Simulation summary

Compound & Space group & Case & Functional & Cell volume per atom [Å³/atom] & expt. \\
\hline
YKS$_{2}$ & R-3m, rhombohedral & +1% axial strain in the [11-20] direction & DFT-r2SCAN & 26 & unstrained YKS2 (R-3m): volume = 25.54 Å³/atom (293 K, diffraction) \\